Calculated properties

With PET-OMat-S (machine-learned potential), we obtain for YZrRh₄ (space group F-43m) (P = 15 GPa) a volume per atom of 16.0 A^3/atom. With DFT-PBEsol, we obtain for BaNi₂AsBi (space group I4mm) a volume per atom of 21.7 A^3/atom. With SevenNet-0 (machine-learned potential), we obtain for chromium(III) tantalate (space group I4₁md) (+2% (001) biaxial strain) a volume per atom of 11.6 A^3/atom. With DFT-PBEsol, we obtain for KHgSb (space group P6₃/mmc) (-3% axial strain in the [1-100] direction) a volume per atom of 33.5 A^3/atom. With DFT-PBEsol, we obtain for TlGaSeTe (space group P4mm) a volume per atom of 25.3 A^3/atom. In experiments on OsSi (P213), the volume is 13.22 Å³/atom (diffraction). Calculations on B2 osmium monosilicide with DFT-PBEsol yield a volume per atom of 12.7 A^3/atom. Experiment gives HfO2 (P21/c) at ambient pressure a volume of 11.53 Å³/atom (diffraction). With DFT-r2SCAN, we obtain for hafnium dioxide (space group Pca2₁) (P = 10 GPa) a volume per atom of 10.6 A^3/atom. As measured, MgO (Fm-3m) has a volume of 9.33 Å³/atom (298 K, diffraction). With DFT-PBE, we obtain for magnesium monoxide a volume per atom of 9.6 A^3/atom. Calculations on LaYO3 (space group P3m1) with SCAN yield a volume per atom of 14.9 A^3/atom. With DFT-PBEsol, we obtain for Zn2SSe (space group P-4m2) (+0.75% biaxial strain in the (001) plane) a volume per atom of 20.8 A^3/atom. Calculations on WIrO4 (space group Cmmm) (-1.6% uniaxial strain along [010]) with optB88-vdW yield a volume per atom of 11.2 A^3/atom. Experimentally, IrO2 (P42/mnm) has a volume of 10.68 Å³/atom (diffraction). Calculations on pyrite-type iridium(IV) oxide with SevenNet-l3i5 (machine-learned potential) yield a volume per atom of 10.0 A^3/atom. Calculations on Ag₅InSnSb (space group Pmm2) (+3% (001) biaxial strain) with DFT (LDA) yield a volume per atom of 19.2 A^3/atom. Experimentally, TiN (Fm-3m) has a volume of 9.49 Å³/atom (diffraction). Calculations on rock-salt TiN (space group Fm-3m) with GFN1-xTB (tight binding) yield a volume per atom of 9.2 A^3/atom. As measured, unstrained Na3SbSe4 (I-43m) has a volume of 26.38 Å³/atom (diffraction). Calculations on cubic sodium tetraselenoantimonate (-2.4% (001) biaxial strain) with DFT-PBEsol yield a volume per atom of 25.7 A^3/atom. Calculations on AuCu5Sn6 (space group P-3m1) (-1.5% uniaxial strain along [0001]) with PET-OMat-S (machine-learned potential) yield a volume per atom of 20.0 A^3/atom. With GFN1-xTB (tight binding), we obtain for ordered Zr₀.₂₅Ti₀.₇₅O₂ (space group C222) (+2% axial strain in the [001] direction) a volume per atom of 10.9 A^3/atom. With EAM (force field), we obtain for Ni₃Al₅ (space group P4/mmm) (-2% (001) biaxial strain) (remark: doubtful: it relaxed to a cell whose proportions differ from the given one's by over 8%) a volume per atom of 12.3 A^3/atom. Calculations on ordered Cd₀.₅Zn₀.₅Se (space group P-4m2) with r²SCAN+D3(BJ)-ATM yield a volume per atom of 25.3 A^3/atom. Calculations on Ta₂FeC₂ (space group P4/mbm) with DFT-PBE yield a volume per atom of 10.9 A^3/atom. With DFT-PBEsol, we obtain for Fe₃N₄ (space group Fd-3m) a volume per atom of 8.8 A^3/atom. As measured, unstrained Si (Fd-3m) has a volume of 20.02 Å³/atom (298 K, diffraction). With EDIP (force field), we obtain for hexagonal diamond elemental silicon (space group P6₃/mmc) (+3% (0001) biaxial strain) a volume per atom of 20.9 A^3/atom. Calculations on Co₄Pd (space group Cmcm) (+3% axial strain in the [100] direction) with MEAM (force field) yield a volume per atom of 12.0 A^3/atom. Calculations on ordered HgSe₀.₅Te₀.₅ (space group R3m) with DFT-PBE yield a volume per atom of 33.7 A^3/atom.